BiRhO2S in P4mm by GGA-PBEsol → density of states within about 0.2 eV of the Fermi level 0.507 states/eV per atom
orthorhombic GeS in Pnma, (100) biaxial strain, ε = -1% by HSE06@PBE → computed band gap 1.4 eV [experiment: unstrained GeS (Pnma): band gap = 1.59 eV (single crystal, room-temperature absorption)]